* ScAl$_3$N$_4$ [Pm]: SCAN+rVV10 atomic volume 11.3 A^3/atom
* Ga2Si4O11 [P-1]: rVV10 atomic volume 13.9 A^3/atom
* BaSrC$_2$O$_6$ [Pm]: WC atomic volume 14.4 A^3/atom
* YZr$_2$Al$_6$ [P6/mmm]: r2SCAN meta-GGA atomic volume 18.8 A^3/atom
* Sn$_2$Ge$_3$Se$_2$Te$_2$S [Cm]: DFT-LDA atomic volume 24.8 A^3/atom
* W$_3$V [Cmcm]: r2SCAN meta-GGA atomic volume 15.2 A^3/atom
* PtAu$_4$ [I4/m], biaxially strained by +1.5% in the (100) plane: r2SCAN+SOC atomic volume 17.0 A^3/atom
* VNb$_5$N$_3$ [Cm]: DFT (PBEsol) atomic volume 12.7 A^3/atom
* Cs$_2$Rb$_2$KNa$_3$S$_4$ [Fmm2]: DFT-LDA atomic volume 28.2 A^3/atom
* CsSrCO3F [P-6m2]: r2SCAN+D3(BJ)-ATM atomic volume 17.4 A^3/atom
* GaAlNP [P$\bar{4}$m2]: DFT (PBEsol) atomic volume 15.1 A^3/atom
* Sc$_2$HfCu [P4/mmm]: OFR2 atomic volume 19.6 A^3/atom
* NiAsSe [Pmn2$_1$]: r2SCAN meta-GGA atomic volume 17.1 A^3/atom [experiment: NiAsSe (P213): volume 16.66 Å³/atom (diffraction)]
* SrLuCuS$_3$ [Cmcm]: PET-OMAD-S (machine-learned potential) atomic volume 20.4 A^3/atom [experiment: volume 21.15 Å³/atom (298 K, diffraction)]
* CsInSe [Cmcm]: DFT-LDA atomic volume 33.7 A^3/atom
* wurtzite gallium phosphide [P6$_3$mc]: GFN1-xTB (tight binding) atomic volume 22.5 A^3/atom [experiment: GaP (F-43m): volume 20.24 Å³/atom (diffraction)]
* MoCu$_2$ [I4/mmm]: PET-OMat-S (machine-learned potential) atomic volume 13.1 A^3/atom
* AsNS2F6 [C2/m], at 1.5 GPa: rVV10 atomic volume 14.6 A^3/atom
* NaLiCdO$_2$ [C2/m]: MACE-MPA-0+D3(BJ) (machine-learned potential) atomic volume 13.0 A^3/atom
* Bi$_2$S$_2$Te [C2/m]: r2SCAN+D3(BJ) atomic volume 28.8 A^3/atom
* KRbLi$_2$I$_4$ [Amm2]: DFT (PBEsol) atomic volume 37.4 A^3/atom
* Sn5Ge4Si3 [Cm]: DFT-LDA atomic volume 25.5 A^3/atom
* PbHgSSe [P3m1]: r2SCAN meta-GGA atomic volume 28.6 A^3/atom
* TaNbN2 [Amm2]: HSE06 hybrid DFT atomic volume 10.5 A^3/atom